Computed values

ZrScN [P-6m2], point defect He(i)
functional: r2SCAN meta-GGA
binding energy of a single interstitial He atom: -1.94 eV
relaxation volume of one He interstitial: 6.3 Å3
M_tot(host cell + one He atom) − M_tot(host cell): 0.14 Bohr magnetons

NaCN2H [Pbcm]
functional: the study of doping limits (r2SCAN, against HSE06's band edges)
p-type doping limit above the VBM: 1.66 eV

Ti2CaBaO6 [Pmm2]
functional: HSE06 hybrid DFT
calculated VBM–CBM gap: 3.5 eV

Pd6LiGe (111) [Fm-3m]
functional: r2SCAN meta-GGA
E_surf: 1.2 J m⁻²

Ni6O7 [R-3]
functional: r2SCAN meta-GGA
G-modulus: 85 GPa
elastic modulus (E): 220 GPa

GaBi3O6 (110) [Cmc2_1]
functional: the study of adsorption in HSE06+D4 (starting from r2SCAN's structures)
E_ads of OH (HSE06+D4): 1.334 eV

In2Pd3Sr (20-21) [P6/mmm]
functional: r2SCAN meta-GGA
work function φ: 3.8 eV

Ir3V (110) [Pm-3m]
functional: DFT (PBEsol)
E_surf: 3.5 J m⁻²

In3Co6Fe [P2_1/m]
functional: r2SCAN meta-GGA
net magnetic moment μ: 1.2 μ_B/atom

Mn2LaGe2 [I4/mmm]
functional: r2SCAN meta-GGA
maximum atomic magnetic moment μ_max: 3.72 Bohr magnetons
μ0M: 0.00 T
Fermi-level spin polarization magnitude: 0.00 %
energy of the lowest non-ferromagnetic order relative to the ferromagnetic state: -111 meV per magnetic atom
measured: ordered moment 3 μB (for Mn, 2 K, neutron diffraction), saturation moment per atom 0.624 μB (single crystal, 10 K, SQUID magnetometry)

Ga8Cu4Tb4H [P2], spin-restricted
functional: r2SCAN meta-GGA
cell volume per atom: 17 Å³/atom

Cd8Te7Se [F-43m]
functional: r2SCAN+rVV10
G-modulus: 14 GPa
elastic modulus (E): 37 GPa

Al7Zn5 (01-12) [P-3m1]
functional: r2SCAN meta-GGA
work function φ: 4.3 eV

Be36GeC35N72 [I-42m]
functional: r2SCAN meta-GGA
E_form: -0.5 eV per atom

Zr5As2Te4 (20-1) [C2/m]
functional: r2SCAN meta-GGA
remark: on (20−1), O next to Zr, H to As and Zr
dissociative adsorption barrier of gas-phase H2O (r2SCAN): 0.42 eV
ΔE‡_diss(H2O*, r²SCAN): 1.20 eV
DFT-r2SCAN transition-state energy for bond cleavage in H2O: 0.421 eV

ZnGaAlO4 [P4322]
functional: r2SCAN meta-GGA
net magnetic moment μ: 0.0 μ_B/atom

Pd3YbB [Pm-3m]
functional: r2SCAN meta-GGA
E_form: -0.6 eV per atom

RhNi2S4 [Imma]
functional: r2SCAN meta-GGA
net magnetic moment μ: 0.0 μ_B/atom

Ru5MnSc6 [Immm]
functional: r2SCAN meta-GGA
volumetric mass density: 6.89 g/cm^3
energy above the lowest-energy combination of other phases: -16 meV per atom
E_coh per atom: 5.44 eV per atom
N(EF): 0.61 per eV per atom

MgAg2SiSe4 [I-42m]
functional: the study of doping limits (r2SCAN, against HSE06's band edges)
n-type Fermi-level pinning position below the conduction band edge: 0.82 eV
p-type doping limit above the VBM: 0.11 eV

ZrTiS6 [Pm]
functional: HSE06+D3
calculated lowest direct bandgap: 1.48 eV
calculated band gap including spin-orbit coupling: 1.44 eV
volumetric mass density: 3.70 g/cm^3
energy above the lowest-energy combination of other phases: 19 meV per atom

ZnLi2Ge [F-43m]
functional: r2SCAN+rVV10
G-modulus: 51 GPa
elastic modulus (E): 118 GPa

Cu2Ni4Sr3P6 [Immm]
functional: r2SCAN meta-GGA
E_form: -0.8 eV per atom

AlAs
functional: r2SCAN+rVV10
ΔE for the lowest-energy site swap of two unlike atoms: 4.67 eV